Formula & Space group & System & Method & Volume [Å³/atom] & experimental value \\
\hline
ZrSiC$_{2}$ & R3m, #160 & - & PBE0 & 13 & - \\
Mg4Pt3AuGa2 & C2 & +2% biaxial strain in the (001) plane & PBEsol & 18 & - \\
Zn$_{3}$TeN$_{4}$ & I$\bar{4}$2m, #121 & - & HISS & 12 & - \\
8H-ZnS & - & -2.4% biaxial strain in the (10-10) plane & MACE-MPA-0 (machine-learned potential) & 20 & unstrained ZnS (8-layer polytype, P63mc): volume 19.71 Å³/atom (diffraction) \\